Calculated properties

compound  space group  method  remark  volume [A^3/atom]  lab value
Ga4Al2In2TeSe3S4  Cm  PET-OMat-S+D3(BJ) (machine-learned potential)  -  24.7  -
Zr4Ti4Cu3Ag  Cm  PET-OMat-S (machine-learned potential)  -  17.9  -
CrPt5  P4/mmm  GGA-PBEsol  -  14.4  -
FeSn2  I4/mcm  SevenNet-l3i5 (machine-learned potential)  not the ground state  19.1  volume 18.92 Å³/atom (295 K, diffraction)
Ag2GeS3  Cc  MACE-MPA-0 (machine-learned potential)  -  22.9  Ag2GeS3 (Cmc21): volume 22.06 Å³/atom (diffraction)
PdNi2InSb  P3m1  GGA-PBEsol  -  16.1  -
NH4At  P-43m  HSE06  -  14.8  -
W3Se5S  Cm  GFN1-xTB (tight binding)  doubtful: it relaxed to a cell whose proportions differ from the given one's by over 8%  18.4  -